AlLa2Si [Amm2, No. 38] by DFT-r2SCAN -> volume 27.6 Å³ per atom
scheelite-type scandium vanadate, +2% biaxial strain in the (110) plane, other dimensions held by DD-RSH-CAM -> calculated band gap 5.02 eV; vs measured: unstrained ScVO4 (I41/amd): optical gap 3.49 eV (77 K, lowest band of the luminescence excitation spectrum)
CN2RuTa2 [Pm, No. 6] by HSE03+SOC -> density of states within about 0.2 eV of the Fermi level 0.342 states/eV per atom
NaLa2TaO6 [P21/c], -0.8% biaxial strain in the (010) plane by DFT-r2SCAN -> static dielectric constant 25.4
Pd2V [Immm, No. 71] by r2SCAN+SOC -> density of states within about 0.2 eV of the Fermi level 0.812 states/eV per atom, mean Fermi velocity 4.093 10⁵ m/s
Cd2InKSe4 [I-42m, No. 121] by DFT-PBEsol (remark: doubtful: it relaxed to a cell whose proportions differ from the given one's by over 8%) -> bulk modulus 31 GPa
AuBa2CuO4 [P4/mmm, No. 123], -3% biaxial strain in the (100) plane, other dimensions held by DFT-HSE06 -> density of states within about 0.2 eV of the Fermi level 0.202 states/eV per atom, largest spin moment on one atom 0.588 μB, energy relative to the unstrained cell 12.01 meV/atom, mean in-plane stress, positive in tension -6.822 GPa
ordered Cs0.75K0.25Au [Pm-3m, No. 221] by DFT-r2SCAN -> electron effective mass 0.38 electron masses
Hf4PtZn [Cmmm] by DFT-r2SCAN -> lattice constant a 4.524 Å, lattice constant b 11.37 Å, lattice constant c 4.533 Å, density 13.88 g/cm³, mean distance to the nearest neighbour 2.888 Å
Sc2AlGaN4 [C2/m] by PET-OMat-S (machine-learned potential) -> bulk modulus 203 GPa
ordered AlP0.5As0.5 [P21/m, No. 11], on the lattice of Ga2PAs by DFT-PBEsol -> calculated smallest direct gap 0.460 eV
OsSiZr [P-62m, No. 189] by BEEF-vdW -> density of states within about 0.2 eV of the Fermi level 0.476 states/eV per atom
B4CaNb [P6/mmm, No. 191] by SevenNet-0 (machine-learned potential) -> elastic constant C44 98.81 GPa, Poisson's ratio (Hill average) 0.298, longitudinal speed of sound in a polycrystal 8.764 km/s, transverse speed of sound in a polycrystal 4.703 km/s, elastic Debye temperature 716.2 K
AlB3N4 [Cm, No. 8] by GFN1-xTB (tight binding) -> volume 7.5 Å³ per atom
PSiTa2 [P4mm, No. 99], on the lattice of W2SiP by r2SCAN+D3(BJ)-ATM -> density of states within about 0.2 eV of the Fermi level 0.394 states/eV per atom, mean Fermi velocity 4.995 10⁵ m/s, Drude plasma energy (mean over directions) 4.845 eV, Drude plasma energy (in the basal plane) 5.471 eV, Drude plasma energy (along c) 3.251 eV, resistivity times mean free path, ρλ (mean over directions) 12.23 10⁻¹⁶ Ω m²
CsH4K3O4 [P1, No. 1] by DFT-PBEsol -> density 3.033 g/cm³, mean distance to the nearest neighbour 1.550 Å, lattice constant a 5.704 Å, lattice constant b 5.747 Å, lattice constant c 5.774 Å, mean distance from Cs to its 11 nearest neighbours 2.968 Å